First-principles data

| Formula | Space group | System | Method | Result | experiment |
|---|---|---|---|---|---|
| Sc2CdS4 | I-42d | - | GGA-PBE | hole eff. mass (directional harmonic avg.) 0.851 m_0 | - |
| Cs₂RuCl₆ | Fm-3m, no. 225 | +1.5% strain along the [001] axis, no transverse cell relaxation | GGA-PBEsol | maximum site-projected spin moment 1.375 μ_B; E_strain -0.041 meV/atom; uniaxial stress (+ tensile, − compressive) 0.282 GPa | - |
| TaNi3 | Pmmn | - | EAM (force field) | volume 12 Å³ per atom | volume = 12.22 Å³/atom (diffraction) |
| ordered Ga₀.₅Sc₀.₅N | R-3m, no. 166 | - | LDA | calculated Eg 1.3 eV | - |
| Ti₄C₃N | R-3m, no. 166 | - | SevenNet-l3i5 (machine-learned potential) | volume 10 Å³ per atom | - |
| AlGaN2 | P-6m2 | - | vdW-DF-cx | calculated Eg 1.5 eV | - |
| NbAl₂ | I4/mmm, no. 139 | at 3 GPa | PW91 | DOS within ~0.2 eV of EF 0.698 states/eV per atom; avg. Fermi velocity vF 4.577 10⁵ m/s | - |
| ordered Ga₀.₂₅Al₀.₇₅P₀.₇₅As₀.₂₅ | R3m, no. 160 | - | LDA | calculated Eg 1.4 eV | - |